Simulation summary

Within r2SCAN meta-GGA, SrPdBr₆ in R3̄, no. 148 (-1% [11̄00] uniaxial strain) is found to have a volume per atom of 30.7 Å3/atom.
Mg₃CdHf₄Co₆ in Pm, no. 6 was studied in MS1 (remark: doubtful: it includes the strain energy of another functional's geometry), where its ΔH_f equals -0.03 eV per atom.
Sc₂Co₄MgZn in Amm2, no. 38 was studied in HSE06 hybrid DFT, where its ΔH_f equals 0.10 eV per atom.
Within DFT (PBEsol), B₁₃O₂ in R3̄m, no. 166 (remark: doubtful: the average over energy may be far from the value at the Fermi level itself, and can even change the other way) is found to have a density of electronic states g(E) within roughly 0.4 eV on either side of the Fermi level of 0.177 states/eV per atom.
CaZn₂O₃ in Immm, no. 71 (under 5 GPa) was studied in rigid-ion Morse (force field), where its volume per atom equals 10.7 Å3/atom.
Within HSE06 hybrid DFT, Bi₂AlS₄Cl in C2/m, no. 12 (under 1.5 GPa) is found to have a calculated bandgap energy of 2.60 eV.
Within AM05, Zr₂MnPt₉ in P4/mmm, no. 123 is found to have a density of electronic states g(E) within roughly 0.4 eV on either side of the Fermi level of 0.547 states/eV per atom, a spin polarization around the Fermi energy of 20.36 % and a maximum local spin moment of 3.884 μB.
Gd₂Ag₂In in P4/mbm, no. 127 was studied in DFT (PBEsol), where its elastic tensor component C13 equals 60.49 GPa, its elastic tensor component C33 equals 86.29 GPa, its elastic tensor component C44 equals 39.82 GPa, its maximum local spin moment equals 7.042 μB, its Voigt-Reuss-Hill Poisson ratio ν_VRH equals 0.322 and its longitudinal wave speed c_L in a polycrystal equals 3.466 km/s.
Fe₇Pt in I4/mmm, no. 139 was studied in DFT-LDA, where its calculated bandgap energy equals 0.00 eV.
B₂Se₃ in P3₁21, no. 152 was studied in MACE-MPA-0+D3(BJ) (machine-learned potential), where its ΔH_f equals 0.10 eV per atom.
Experimentally, C20H8N2S4 (P21) at ambient pressure has a volume of 12.16 Å³/atom (298 K, diffraction). C20H8N2S4 in P21 (at 1.5 GPa) was studied in optPBE-vdW, where its volume per atom equals 11.2 Å3/atom.
Within SCAN, pyrochlore-type Sc₂Si₂O₇ (applied [001]–[110] shear of +4.5%) is found to have an average electron effective mass of 2.51 m_e.
Within r2SCAN meta-GGA, LaHgSbS in R3̄m, no. 166 ((0001)-plane biaxial strain: -1.2%) is found to have a volume per atom of 28.7 Å3/atom.
TaB in Pnma, no. 62 was studied in HSE06 hybrid DFT, where its Debye temperature from elastic constants equals 598.1 K.
Ta₂Pt in I4/mmm, no. 139 was studied in EAM (force field) (remark: doubtful: it relaxed to a cell whose proportions differ from the given one's by over 8%; without LO-TO splitting), where its highest-frequency Γ mode without LO–TO splitting equals 133 cm⁻¹.
C₂Cl₄N₃Bi in Cmcm, no. 63 was studied in PET-OMat-S (machine-learned potential) (remark: doubtful: it includes the strain energy of another functional's geometry), where its ΔH_f equals -0.05 eV per atom.
Ni₃AuInBi in P6̄m2, no. 187 was studied in DFT (PBEsol), where its density of electronic states g(E) within roughly 0.2 eV on either side of the Fermi level equals 0.547 states/eV per atom.
Zr8Mo in I4/mmm was studied in SevenNet-l3i5 (machine-learned potential) (remark: doubtful: it relaxed to a cell whose proportions differ from the given one's by over 8%), where its volume per atom equals 22.7 Å3/atom.
Mg₂ScWO₆ in C2/m, no. 12 was studied in TM (remark: doubtful: it includes the strain energy of another functional's geometry), where its ΔH_f equals -2.61 eV per atom.
IrCo₂Cu₂Al in Imm2, no. 44 (under 12 GPa) was studied in HSE06 hybrid DFT, where its net magnetic moment μ equals 0.77 μ_B/atom.
C₈H₈BrNO₂ in P2₁, no. 4 (applied [100]–[010] shear of +6.75%) was studied in HSE06+D3(BJ), where its calculated bandgap energy equals 3.34 eV.
Within HSE06 hybrid DFT, PbHg₂S₂Se in Cmc2₁, no. 36 is found to have a calculated lowest direct band-gap energy E_dir of 2.189 eV.
Within HSE06 hybrid DFT, RhAsS in Pmn21 is found to have a calculated lowest direct band-gap energy E_dir of 1.831 eV.
Within HLE16, Na₃Cu₃Sb₂Se₂S₆ in P1, no. 1 is found to have an average electron effective mass of 0.56 m_e.